Simulation summary

According to HSE06, Pb5SSe2Te2 in Immm has an average volume per atom of 30.9 Å³ per atom. At the MACE-MPA-0 (machine-learned potential) level, orthorhombic intermetallic Pd4Cu in Fmmm shows an average volume per atom of 14.9 Å³ per atom. At the Stillinger-Weber (force field) level, monoclinic Cd4Zn2Se5Te in Cm shows an average volume per atom of 27.0 Å³ per atom. According to PET-OMat-S (machine-learned potential), tetragonal intermetallic IrNi6Ag in P4/mmm has an average volume per atom of 12.1 Å³ per atom. At the WC level, monoclinic Mg3Cd2BeS3Te3 in Cm shows an average volume per atom of 26.1 Å³ per atom. According to PBEsol, orthorhombic bismuth selenoiodide (BiSeI) in Pnma has an average volume per atom of 32.0 Å³ per atom. Experimentally, it has a volume of 32.34 Å³/atom (293 K, diffraction). At the HSE06 level, Ba2SbSnP in P21/m shows an average volume per atom of 37.8 Å³ per atom. According to PET-MAD-S 1.6+D3(BJ) (machine-learned potential), orthorhombic ScHI2 in Cmcm has an average volume per atom of 23.5 Å³ per atom. According to r2SCAN, monoclinic intermetallic MgY2Zn3Cd in Cm has an average volume per atom of 21.0 Å³ per atom. At the r2SCAN level, tetragonal magnesium cadmium selenide MgCd4Se5 in I-4 shows an average volume per atom of 28.3 Å³ per atom. At the r2SCAN+D3(BJ) level, monoclinic titanium tin selenide TiSn4Se10 in C2/m shows an average volume per atom of 25.6 Å³ per atom. According to PET-OMat-S (machine-learned potential), YPd2Sn2 in P4/nmm has an average volume per atom of 22.0 Å³ per atom. According to r2SCAN+rVV10, orthorhombic intermetallic Hf2Ti2NiPd in Pmn2_1 has an average volume per atom of 17.2 Å³ per atom. According to optPBE-vdW, trigonal Hf2SeTe3 in P-3m1 has an average volume per atom of 30.8 Å³ per atom. At the MEAM (force field) level, tetragonal intermetallic Co8Al in I4/mmm shows an average volume per atom of 11.4 Å³ per atom. According to HSE06+D3, monoclinic Hf3TiS2Se6 in C2/m has an average volume per atom of 24.1 Å³ per atom. According to PBEsol, Nd2O2S in P-3m1 has an average volume per atom of 17.5 Å³ per atom. In experiments on Nd2O2S (P-3m1), the volume is 18.31 Å³/atom (diffraction). At the PET-OMAD-S (machine-learned potential) level, monoclinic lithium barium tantalum nitride Li3Ba2TaN4 in C2/c shows an average volume per atom of 15.1 Å³ per atom. At the r2SCAN level, hexagonal hafnium palladium bismuth antimonide Hf3Pd3Bi2Sb in P-6 shows an average volume per atom of 20.5 Å³ per atom. According to PBEsol, tetragonal intermetallic Pt4Ni in I4/m has an average volume per atom of 14.2 Å³ per atom. At the SevenNet-0 (machine-learned potential) level, CaZn3PS2Cl in Immm shows an average volume per atom of 20.3 Å³ per atom. According to SevenNet-0 (machine-learned potential), orthorhombic MgPb3S3Se in Amm2 has an average volume per atom of 25.6 Å³ per atom. At the PET-OMAD-S (machine-learned potential) level, orthorhombic intermetallic TaAg5Pt3 in Imm2 shows an average volume per atom of 16.1 Å³ per atom. At the PET-OMat-S (machine-learned potential) level, trigonal IST (In3SbTe2) in P-3m1 shows an average volume per atom of 30.4 Å³ per atom. At the PBEsol level, monoclinic silver tin selenide Ag5SnSe6 in C2/m shows an average volume per atom of 20.7 Å³ per atom. According to PBEsol, monoclinic CsTl2H3F6 in C2/m has an average volume per atom of 20.2 Å³ per atom. According to r2SCAN, Ti2In2N in R-3m has an average volume per atom of 16.4 Å³ per atom. At the r2SCAN+D3(BJ)-ATM level, InGeS3 in P-31m shows an average volume per atom of 22.7 Å³ per atom. At the HSE06 level, cubic strontium calcium silicide SrCaSi in F-43m shows an average volume per atom of 33.9 Å³ per atom. Measurements on SrCaSi (Pnma) find a volume of 30.63 Å³/atom (diffraction). At the r2SCAN+D3(BJ)-ATM level, rhombohedral intermetallic Ba8Sr6Ir in R-3 shows an average volume per atom of 57.2 Å³ per atom. According to PBEsol, orthorhombic intermetallic MgSc5Cu3Ni3 in Imm2 has an average volume per atom of 15.7 Å³ per atom. According to SevenNet-0 (machine-learned potential), orthorhombic nickel hafnium arsenide NiHfAs2 in Pnma has an average volume per atom of 16.7 Å³ per atom.